crystal & symmetry & case & method & average volume per atom [Å^3/atom] & measured \\
\hline
NiBi$_{2}$PbO$_{6}$ & #146 & - & PBEsol+U & 13.8 & - \\
Li$_{3}$FeN$_{2}$ & #72 & -2.4% uniaxial strain along [010] & PET-OMat-S (machine-learned potential) & 8.9 & - \\
HfSnSe$_{2}$Te$_{2}$ & #6 & - & r2SCAN+rVV10 & 29.7 & - \\
YScGaN$_{3}$ & #12 & - & PBE & 12.3 & - \\
SrCr$_{9}$P$_{5}$ & #194 & - & PBE & 14.0 & - \\
KBiHf$_{2}$O$_{6}$ & #225 & - & MACE-MPA-0 (machine-learned potential) & 14.0 & - \\
MgZnO2 & P3m1 & -1.5% biaxial strain in the (0001) plane & PET-MAD-S 1.6 (machine-learned potential) & 11.6 & - \\
gamma-Li$_{2}$BeSiO$_{4}$ & - & -1% biaxial strain in the (001) plane & PBEsol & 9.0 & unstrained Li2BeSiO4 (Pc): volume 8.88 Å³/atom (diffraction) \\